DFT results

At the EAM (force field) level, CoCu2 (Fm-3m) shows a frequency of the lowest Γ-point optical mode (negative values denote imaginary frequencies) of 181.4 cm⁻¹.

According to HSE06@PBE, Li6NBr3 (Fm-3m, No. 225) (at 4 GPa) has a calculated minimum direct band gap of 3.795 eV.

According to DFT-PBEsol, a sheet of In8Te4Se3S (+0.75% biaxial strain in its plane) has a calculated minimum direct band gap of 1.067 eV.

At the DFT-PBE level, an ultrathin sheet of SnZnSSe shows an E_form of -0.38 eV atom⁻¹.

According to DFT-r2SCAN, Ta (Im-3m, No. 229) (+1.5% biaxial strain in the (110) plane) has a mass per unit volume of 16.38 g/cc, a nearest-neighbor distance averaged over all atoms of 2.848 Å, a minimum first-shell distance around Ta of 2.848 Å, a d_max from Ta to its first coordination shell of 2.908 Å and an out-of-plane strain normal to (110) of -1.636 %. Experiment gives unstrained Ta (Im-3m) a density of 16600 kg/m³ (at STP).

At the GFN1-xTB (tight binding) level, WMo3S3Se5 (P3m1) (-3.6% biaxial strain in the (0001) plane, other dimensions held) (remark: doubtful: it relaxed to a cell whose proportions differ from the given one's by over 8%) shows a calculated band-gap energy of 0.44 eV.

At the DFT-PBE level, SnGe5Si2 (R3m, No. 160) (-0.75% biaxial strain in the (0001) plane) shows a density of states within about 0.2 eV of the Fermi energy of 0.060 states/eV per atom, a strain energy of 1.311 meV per atom and an average of the two in-plane principal stresses (tension taken as positive) of -1.053 GPa.

At the DFT-r2SCAN level, Mg3Sb2P4 (P-43m, No. 215) (+2.4% biaxial strain in the (001) plane) shows a frequency of the lowest Γ-point optical mode (negative values denote imaginary frequencies) of 63.75 cm⁻¹.

At the DFT-r2SCAN level, zinc blende BP (-1.5% uniaxial strain along [111]) shows a volume of 11.5 Å3/atom. As measured, unstrained BP (F-43m) has a volume of 11.77 Å³/atom (diffraction).

According to DFT-PBEsol, rock salt VN has a density of states within about 0.2 eV of the Fermi energy of 0.838 states/eV per atom and an average Fermi velocity of 4.364 10⁵ m/s.

At the PET-OMAD-S (machine-learned potential) level, HfZrCN (P4/mmm, No. 123) shows a C44 of 130.4 GPa, a Poisson's ratio ν_H in the Hill approximation of 0.223, an isotropic aggregate V_P of 6.645 km s⁻¹, a transverse elastic wave velocity in the polycrystal of 3.968 km s⁻¹ and a Debye temperature from elastic wave velocities of 570.9 K.

According to DFT (LDA), RuAl (P213) has an E_form of -0.45 eV atom⁻¹. Experimentally, RuAl (Pm-3m) has a formation enthalpy of -120 kJ/mol, or -0.64 eV/atom.

At the GFN1-xTB (tight binding) level, inverse spinel MgGa2O4 (Imma) (-2.4% uniaxial strain along [010], other dimensions held) shows a strain energy of 3.888 meV per atom and a stress along the uniaxial loading direction (positive for tension) of -5.048 GPa.

According to DFT-PBEsol, Hf5SiN8 (R-3m, No. 166) (remark: doubtful) has a direction-averaged hole mass m_h (harmonic mean) of 0.606 m_e.

At the SevenNet-l3i5 (machine-learned potential) level, Ga7N2As5 (R3m, No. 160) shows an E_form of -0.14 eV atom⁻¹.

According to DFT-PBE, LaNdO3 (P3m1, No. 156) has a volume of 16.0 Å3/atom.

According to DFT-PBEsol, GeSi2S6 (C222, No. 21) has a frequency of the lowest Γ-point optical mode (negative values denote imaginary frequencies) of -57.92 cm⁻¹.

According to DFT-PBEsol, SnSi4CGe4 (R3m) (at 2 GPa) has a calculated band-gap energy of 0.00 eV.

According to DFT-PBE, PtCoNiSi6 (I4mm, No. 107) has an E_form of -0.43 eV atom⁻¹.

According to GFN1-xTB (tight binding), W4S7Se (P3m1, No. 156) (-1% biaxial strain in the (0001) plane) has a direction-averaged hole mass m_h (harmonic mean) of 0.814 m_e, a strain energy of 2.575 meV per atom and an average of the two in-plane principal stresses (tension taken as positive) of -2.440 GPa.

At the DFT-PBE level, LaY4N5 (R-3m, No. 166) (+2% biaxial strain in the (0001) plane, other dimensions held) shows a frequency of the lowest Γ-point optical mode (negative values denote imaginary frequencies) of -34.63 cm⁻¹.

According to DFT (LDA), Y3InGaN5 (R3m, No. 160) has a direction-averaged hole mass m_h (harmonic mean) of 0.659 m_e.

According to MACE-MPA-0+D3(BJ) (machine-learned potential), SnMgS2 (I4mm) has an E_form of -0.90 eV atom⁻¹.

According to DFT-PBE, rock-salt MgSe (Fm-3m) (-0.75% uniaxial strain along [110]) has a frequency of the lowest Γ-point optical mode (negative values denote imaginary frequencies) of 168.1 cm⁻¹, an average high-frequency dielectric constant of 6.613 and a n_avg (long-wavelength limit, mean over directions) of 2.572. In the lab, unstrained MgSe (rock salt, Fm-3m) shows an electronic permittivity of 5.9 and a refractive index of 2.44 (at 589 nm).